rutile germanium dioxide in #136 by LAK -> effective mass of electrons 0.25 m0
PdO$_{2}$ (palladium dioxide) in #136 by GGA-PBE (remark: doubtful) -> formation energy per atom -0.32 eV atom⁻¹
BaCuF$_{4}$ in #36, uniaxial [001] strain of -3% by GGA-PBEsol -> mean density of states in a window of roughly ±0.4 eV centred on E$_{F}$ 0.324 states/eV per atom, elastic strain energy 2.695 meV atom⁻¹, uniaxial stress (tension positive) -1.927 GPa
GeSiAs$_{2}$O in #9, (100) plane strained biaxially by -2.4% by GGA-PBEsol -> d$_{max}$ from As to its first coordination shell 2.462 Å, ε$_{zz}$ (z normal to the (100) plane) 0.577 %
ordered Sn$_{0.6}$Ge$_{0.3}$Si$_{0.1}$ in #160, +1.6% biaxial strain in (0001), no Poisson relaxation by PBE+SOC -> mean density of states in a window of roughly ±0.2 eV centred on E$_{F}$ 0.125 states/eV per atom
HfSiC$_{2}$ in #156, +3% biaxial strain in (0001), no Poisson relaxation by GGA-PBE (remark: doubtful) -> hole conductivity effective mass (directional harmonic mean) 1.966 m0, elastic strain energy 26.50 meV atom⁻¹
TeI2 in P42/mnm, on the lattice of SeI2 by r2SCAN+D3(BJ) -> hole conductivity effective mass (directional harmonic mean) 0.366 m0
NaCu$_{2}$Br$_{3}$ in #63 by MACE-MPA-0 (machine-learned potential) -> V/N 27.3 A^3/atom
Hf3Zr2N5 in Immm, +2% biaxial strain in the (100) plane by r2SCAN meta-GGA -> d$_{max}$ from N to its first coordination shell 2.325 Å, ε$_{zz}$ (z normal to the (100) plane) -1.303 %
PtIr2Al6 in Pmmm, -0.5% biaxial strain in the (001) plane by PET-OMAD-S (machine-learned potential) -> V/N 16.9 A^3/atom
Zr2TiN3 in P-3m1 by MACE-MPA-0 (machine-learned potential) -> formation energy per atom -1.71 eV atom⁻¹
zinc-blende aluminum arsenide in #216, (001) plane strained biaxially by -1% by PBE+D3 (remark: without LO-TO splitting) -> ω$_{max}$(Γ) 364 cm^-1; vs observed: unstrained AlAs (zinc blende, F-43m): highest zone-centre phonon = 363 cm⁻¹ (Raman)
Mo3VS8 in Pmm2, +0.5% biaxial strain in the (010) plane by PBE+D3(BJ) -> d$_{max}$ from V to its first coordination shell 2.357 Å, ε$_{zz}$ (z normal to the (010) plane) -0.170 %
ordered Sn$_{0.25}$Ge$_{0.75}$ in #160, (11$\bar{2}$0) plane strained biaxially by +2% by PET-MAD-S 1.6 (machine-learned potential) -> V/N 26.8 A^3/atom
Pb$_{2}$TiMnO$_{6}$ in #123 by GGA-PBE -> V/N 12.1 A^3/atom
Mo3Se4Te2, sheet by GGA-PBEsol -> calculated band gap 0.00 eV
ScCrFeCoO$_{6}$ in #146, [1$\bar{1}$00], [0001] shear strain component = +0.75% by GGA-PBEsol -> maximum local spin moment 3.634 Bohr magnetons, elastic strain energy 0.188 meV atom⁻¹, σ$_{shear}$ 0.775 GPa
NaAgSc2S4 in C2/m, at 1 GPa by GGA-PBE -> V/N 19.7 A^3/atom
V$_{3}$Se$_{4}$ in #12, ferromagnetic (010) planes stacked antiferromagnetically by LAK -> magnetization M 0.00 μB per atom
ordered Ga$_{0.8}$Al$_{0.2}$N in #160, [1$\bar{1}$00], [0001] shear strain component = +1.12% by GFN1-xTB (tight binding) -> elastic strain energy 0.239 meV atom⁻¹, σ$_{shear}$ 0.536 GPa
Li2SiO3 in Cmc21, -1.6% biaxial strain in the (100) plane by DFT-LDA (remark: without LO-TO splitting) -> ω$_{max}$(Γ) 1042 cm^-1
wurtzite lithium iodide, (0001) plane strained biaxially by -0.75% by PBE+D3 -> hole conductivity effective mass (directional harmonic mean) 0.911 m0
rock-salt praseodymium arsenide by GGA-PBEsol -> crystal density 6.919 g/cc, average nearest-neighbor distance ⟨d$_{NN}$⟩ 2.959 Å, a 5.917 Å, mean distance between the praseodymium site and the 6 closest atoms 2.959 Å; vs observed: density = 6.606 g/cm³ (NaCl type), a = 5.997 Å (NaCl type)
CoH (cobalt monohydride) in #225 by GGA-PBEsol -> V/N 6.1 A^3/atom
CoFe in #74 by MEAM (force field) (remark: doubtful: it relaxed to a cell whose proportions differ from the given one's by over 8%) -> E − E(R$\bar{3}$m ordering) 14.23 meV atom⁻¹
B1 scandium nitride, [001], [110] shear strain component = +2.25% by HSE06 hybrid DFT -> calculated band gap 0.85 eV; vs observed: unstrained ScN (Fm-3m): band gap = 0.9 eV
Ti2Sn3O10 in Cmmm by DFT-LDA -> calculated direct band gap 1.377 eV
VOCl (vanadium(III) oxychloride), freestanding sheet by GGA-PBEsol -> mean density of states in a window of roughly ±0.2 eV centred on E$_{F}$ 0.795 states/eV per atom, spin polarization near the Fermi level 99.95 %, maximum local spin moment 1.849 Bohr magnetons
HfSi$_{3}$O$_{8}$ in #5 by GGA-PBEsol -> calculated direct band gap 5.203 eV
B$_{2}$PN, freestanding sheet, uniaxial strain ε$_{xx}$ = -0.8%, x ∥ shortest lattice vector by GGA-PBEsol -> calculated direct band gap 1.567 eV
LiGaIr$_{4}$O$_{8}$ in #216 by r2SCAN meta-GGA (remark: doubtful: it includes the strain energy of another functional's geometry) -> formation energy per atom -0.96 eV atom⁻¹
2H-WSe2 in P63/mmc, -1% biaxial strain in the (0001) plane by PBE+D3(BJ) -> V/N 19.5 A^3/atom; vs observed: unstrained WSe2 (P63/mmc): volume = 20.15 Å³/atom (diffraction)